DFT results

PET-OMat-S (machine-learned potential) run on TaV2MoO6 [R3] (remark: doubtful: it relaxed to a cell whose proportions differ from the given one's by over 8%) finished: elastic stiffness constant C44 = 81.67 GPa, Poisson's ratio (Hill) = 0.303, polycrystalline longitudinal sound velocity = 6.009 km s⁻¹, shear sound speed (polycrystalline) = 3.196 km s⁻¹, Debye temperature (elastic) = 464.0 K
EAM (force field) run on Fe₃Cu [Cmcm, No. 63] finished: shear sound speed (polycrystalline) = 2.837 km s⁻¹, Debye temperature (elastic) = 412.7 K
DFT-LDA run on CrPTe₃ [C2/m, No. 12], biaxially strained by +2% in the (001) plane finished: net magnetic moment μ = 0.5 μB per atom
r²SCAN run on CrIr₂Ni₉ [P4/mmm, No. 123], lattice parameters set to CrFe₂Ni₉ values finished: bulk modulus B_0 = 273 GPa
DFT-LDA run on Mg₂Ag₃Cd₃ [P-6m2, No. 187], +0.8% [1-100] uniaxial strain finished: N(E) within ~0.2 eV of E_F = 0.303 states/eV per atom
HSE06+D3(BJ) run on C₈H₁₀N₂Se₆ [P1, No. 1] finished: theoretical direct band gap = 0.343 eV
DFT-LDA run on LuHI₂ [P6₃/mmc, No. 194] finished: theoretical direct band gap = 2.905 eV
GGA-PBEsol run on ordered Hf₁.₅Ti₀.₅CS [P-3m1, No. 164], P-3m1-type order, 20% pairs of dissimilar atoms finished: theoretical VBM–CBM gap = 0.0 eV
r²SCAN run on VW₄Ge₃ [I4/mcm, No. 140], biaxially strained by -1.5% in the (001) plane (remark: doubtful: the average over energy may be far from the value at the Fermi level itself, and can even change the other way) finished: N(E) within ~0.4 eV of E_F = 0.501 states/eV per atom
GGA-PBEsol run on TlMgSbBr6 [P312] finished: lowest zone-center optical phonon frequency (negative if imaginary) = 19.79 cm^-1, one-third of the trace of the high-frequency dielectric tensor = 4.514, static refractive index n(0) averaged over directions = 2.124
r²SCAN run on uranium monoarsenide [P6₃/mmc, No. 194], NiAs-type before relaxation (remark: doubtful: the cell isn't fully relaxed) finished: E_form = -0.9 eV per atom [observed: UAs (Fm-3m): formation enthalpy -234.3 kJ/mol (298.15 K, National Bureau of Standards selected thermochemical value)]
r²SCAN run on Ti4ReCo [Cmmm] finished: bulk modulus B_0 = 165 GPa